First-principles data

PBE predicts that the (112̄0) face of rhombohedral GaAlAsSb [R3m] (8.4 Å film) has a surface energy σ of 0.50 J/m2.
PBE gives trigonal MgCd₂Zn₃S₃Se₃ [P31m] (remark: doubtful) a ⟨ε_∞⟩ of 6.273.
PET-OMat-S (machine-learned potential) gives monoclinic TiHfCN [Pm] a polycrystalline shear modulus in the Voigt-Reuss-Hill approximation of 166.3 GPa, a modulus of elasticity (Hill average) of 405.9 GPa and a Poisson's ratio (Voigt–Reuss–Hill average) of 0.220. Experimentally, TiHfCN (alloy, Fm-3m) has a Poisson's ratio of 0.21 (sound velocity).
PBE predicts that tin incorporated on the aluminum sublattice (site 3 of 3) in monoclinic ZrAl₃ [C2/m] (1 in 24) has a density of states within about 0.4 eV of the Fermi energy of 0.281 states/eV per atom.
PET-MAD-S 1.6 (machine-learned potential) gives trigonal ordered Cd₀.₅Zn₀.₅Te [P3m1] an enthalpy of formation of -0.56 eV/atom.
PBE gives a neutral Cu vacancy in Ag3CuI4 [P-43m] (32-atom cell, from the pure elements) a ΔE_f of 0.07 eV.
PBEsol predicts that the (010) face of orthorhombic Cd₂SnO₄ [Pbam] (10.0 Å film) has a conduction band minimum below the vacuum level of 5.28 eV.
PBE gives Hf3C2N [I4/mmm] a density of states within about 0.4 eV of the Fermi energy of 0.199 states/eV per atom.
PBE0@PBE gives the (112̄0) face of rhombohedral ordered Cd₀.₅Hg₀.₅S [R3m] (10.5 Å film) a computed direct band gap of 2.425 eV.
SevenNet-l3i5 (machine-learned potential) gives the (110) face of CaC₂-I [I4/mmm] (8.1 Å film) a surface energy σ of 0.34 J/m2.
SevenNet-0 (machine-learned potential) predicts that monoclinic ordered Ga₁.₅Al₀.₅O₃ [Cm] has an average volume per atom of 10.6 A^3/atom.
PET-OMat-S (machine-learned potential) predicts that the (100) face of tetragonal BaSrTiSnO₆ [I4̄] (8.5 Å film) has a surface energy σ of 0.90 J/m2.
RPBE gives the (100) surface of GaAl2SbAs2 [I-4m2] (6.3 Å film) (remark: doubtful: the gap is so narrow that the bands may be crossed or inverted) a computed direct band gap of 0.433 eV.
PBE predicts that triclinic Hf₂SiGeO₈ [P1̄] (remark: doubtful: it includes the strain energy of another functional's geometry) has an enthalpy of formation of -2.72 eV/atom.
LDA predicts that an atomically thin sheet of monoclinic In₄TeSeS₂ [Cm] (1 layer) has a conduction-band effective mass of 0.20 m₀.
PBEsol predicts that the (0001) face of hcp Ti (7.0 Å film) has a density of states within about 0.2 eV of the Fermi energy of 2.077 states/eV per atom.